Computed values

crystal  space group  lab value  functional  calculated minimum direct band gap [eV]
strontium iridium oxide (Sr3Ir2O7)  P2/c  Sr3Ir2O7 (I4/mmm): smallest direct gap 0.3 eV (single crystal, 10 K, optical conductivity from ab-plane reflectivity)  HSE06  1.34
cesium mercury nickel chloride (CsHgNiCl6)  C2  -  HSE06  0.84